Formula & Symmetry & Method & Remark & Result & experimental value \\
\hline
orthorhombic RhK$_{2}$O$_{3}$ & Cmcm & r²SCAN & the magnetic order is undecided & maximum atomic magnetic moment μ$_{max}$ 0.44 μ_B; magnetization 0.12 T; magnitude of the spin polarisation of the Fermi-level density of states 100 %; ferromagnetic stabilization energy relative to the lowest competing magnetic order 3 meV per magnetic atom & - \\
CeIr2Si & I41/amd & GGA-PBE & - & cell volume per atom 18.5 Å^3/atom & volume 18.33 Å³/atom (293 K, diffraction) \\